1. GaNiMn2N (P4/mmm): SevenNet-l3i5 (machine-learned potential) bulk elastic modulus 109 GPa
2. B1 ZnO: DFT-PBEsol bulk elastic modulus 187 GPa; vs experiment: bulk modulus 202.5 GPa (powder, 300 K, high-pressure X-ray diffraction)
3. HfWTi2O8 (Pmm2): DFT-PBEsol bulk elastic modulus 111 GPa
4. PbSnBr6 (P312): SevenNet-l3i5+D3(BJ) (machine-learned potential) bulk elastic modulus 10 GPa
5. TiMoCN (P3m1): MACE-MPA-0 (machine-learned potential) bulk elastic modulus 317 GPa
6. rock-salt InN (Fm-3m): DFT-PBEsol bulk elastic modulus 167 GPa; vs experiment: bulk modulus 163 GPa (rock-salt, high-pressure phase, zero-pressure value, energy-dispersive XRD)
7. AgInO (P4/mmm): DFT (LDA) bulk elastic modulus 98 GPa
8. Pb2SSe (R-3m): DFT-PBE bulk elastic modulus 50 GPa